Calculated properties

Q: What does hybrid DFT (HSE06) give for La₂Rh₂Pd₄B (No. 123)?
A: The density of states within about 0.4 eV of the Fermi level is 0.144 states/eV per atom.

Task: estimate the DFT (PBEsol) result for Ta(Y) (16-fold site) in Y₃Cu₇Zn₂ (No. 12) (1 in 9).
Answer: density of states within about 0.4 eV of the Fermi level 0.631 states/eV per atom

Task: estimate the vdW-DF-cx result for ScNi₂Al₂ (No. 129).
Answer: density of states within about 0.2 eV of the Fermi level 0.660 states/eV per atom

Task: estimate the HSE12s result for a slab cut parallel to the (001) plane of indium(I) selenide (In₂Se) (about 9 Å thick, with Ag for the outermost In).
Answer: density of states within about 0.2 eV of the Fermi level 0.237 states/eV per atom

Q: What does DFT (r2SCAN) give for HfZrCo2Ni2Zn2 (P-4m2)?
A: The density of states within about 0.4 eV of the Fermi level is 0.687 states/eV per atom and the energy of mixing from ZrCoNiZn and HfCoNiZn in the F-43m structure is 0.445 meV/atom.

Q: What does MS-PBEl give for an atomically thin sheet of MoTlOCl₄ (No. 5) (1 layer) (remark: doubtful: it includes the strain energy of another functional's geometry)?
A: The formation energy is -1.12 eV per atom.

Q: What does DFT (PBEsol) give for Sc₃Se₂S (No. 71)?
A: The elastic Debye temperature is 398.6 K.

Measurements on LaS2 (Pnma) find a volume of 22.93 Å³/atom (diffraction).
Q: What does MACE-MPA-0+D3(BJ) (machine-learned potential) give for lanthanum disulfide (LaS₂) (No. 71)?
A: The volume is 25.6 Å³ per atom.

Task: estimate the DFT (PBEsol) result for a (10-11)-oriented Cr₂InCl₆ surface (No. 162) (12.7 Å film).
Answer: net magnetic moment 0.78 μB per atom

Experiment gives GaS (P63/mmc) an ionisation energy of 6.5 eV (ultraviolet photoemission in ultrahigh vacuum).
Q: What does HSE06+D3(BJ) give for an atomically thin sheet of gallium(II) sulfide (GaS) (No. 12) (3 layers)?
A: The ionization potential is 6.25 eV.

Task: estimate the rSCAN result for V₄GaSiN₂ (No. 187).
Answer: density of states within about 0.4 eV of the Fermi level 0.733 states/eV per atom

Q: What does DFT (r2SCAN) give for Oᵢ (q = 0) in YRhPtSi₂ (No. 119) (25-atom cell)?
A: The density of states within about 0.4 eV of the Fermi level is 0.472 states/eV per atom.

Q: What does SevenNet-0 (machine-learned potential) give for NbRhCoGa (No. 119) (remark: doubtful: it relaxed to a cell whose proportions differ from the given one's by over 8%)?
A: The elastic constant C44 is 33.51 GPa and the Poisson's ratio (Hill average) is 0.429.

In the lab, bulk YNbO4 (monoclinic fergusonite, C2/c) shows a band gap of 4.55 eV (powder, UV-vis diffuse reflectance).
Q: What does DFT (r2SCAN) give for a (001)-oriented tetragonal yttrium niobate surface (No. 88) (13.6 Å film)?
A: The calculated band gap is 4.17 eV.

Task: estimate the vdW-DF-C09 result for the (001) surface of Ti3MoRh (Cmcm) (8.8 Å film).
Answer: density of states within about 0.2 eV of the Fermi level 0.927 states/eV per atom

Q: What does DFT (r2SCAN) give for BaSrCuSi₂O₇ (No. 4)?
A: The bulk modulus is 94 GPa.

Task: estimate the TASK result for SrCaGe (F-43m).
Answer: mean electron effective mass 0.51 electron masses

Q: What does DFT-LDA give for the (010) surface of Ga2BP3 (Cm) (16.3 Å film)?
A: The ionization potential is 5.30 eV.

Q: What does DFT (PBEsol) give for As(Te) in Mg₂CdHgTe₄ (No. 82) (1 in 16)?
A: The substitution energy is 1.57 eV.

Q: What does DFT (r2SCAN) give for TiZnIn₂ (No. 123)?
A: The formation energy is -0.17 eV per atom.

Q: What does DFT (r2SCAN) give for ordered Hf₂.₅Zr₀.₅Se₄ (No. 1)?
A: The volume is 22.0 Å³ per atom.

Q: What does DFT (r2SCAN) give for SrCuGaSi₂ (No. 119)?
A: The density of states within about 0.4 eV of the Fermi level is 0.186 states/eV per atom.

Q: What does PET-OMat-S (machine-learned potential) give for W substituting for Ge in Hf5Ge3 (P63/mcm) (1 in 12)?
A: The substitution energy is 2.45 eV.

Q: What does DFT (PBEsol) give for ZrV₇C₄S₄ (No. 164) (middle pair)?
A: The density of states within about 0.4 eV of the Fermi level is 0.677 states/eV per atom and the interaction energy of the pair (negative for attraction) is 0.368 eV.

Task: estimate the DFT (r2SCAN) result for a (11-20)-oriented SnGe₃S₂Se₂ surface (No. 160) (9.8 Å film).
Answer: calculated band gap 0.64 eV

Task: estimate the DFT (r2SCAN) result for Cd(Ge) in spinel magnesium orthogermanate (1 in 8).
Answer: net spin moment of the cell 2 μB and largest spin moment on one atom 0.305 μB

When ZnO2 (Pa-3) is measured, the band gap is 4.6 eV (nanostructure, optical absorption).
Q: What does HSE12 give for a (001)-oriented cubic zinc peroxide surface (9.8 Å film)?
A: The calculated band gap is 4.48 eV.

Q: What does optB88-vdW give for a (010)-oriented NbPtAu surface (No. 63) (14.9 Å film) (remark: doubtful: it includes the strain energy of another functional's geometry)?
A: The surface energy is 2.72 J/m².

Q: What does DFT (r2SCAN) give for a (10-10)-oriented ordered Hf₀.₅Ti₀.₅N surface (No. 164) (6.2 Å film)?
A: The work function is 4.02 eV.

Task: estimate the DFT-LDA result for a sheet of Mg2VI6 (C2/m) (2 layers) (remark: doubtful).
Answer: hole mass (harmonic mean over directions) 5.252 m_e

Q: What does DFT-LDA give for Nb(Ag) in hcp silver (2.78% Nb)?
A: The density of states within about 0.4 eV of the Fermi level is 0.391 states/eV per atom.

Q: What does WC give for v(Ga) (q = 0) (site 2 of 2) in NaAgGa₂S₄ (No. 82) (32-atom cell, from the pure elements) (remark: doubtful: it includes the strain energy of another functional's geometry)?
A: The formation energy is 4.62 eV.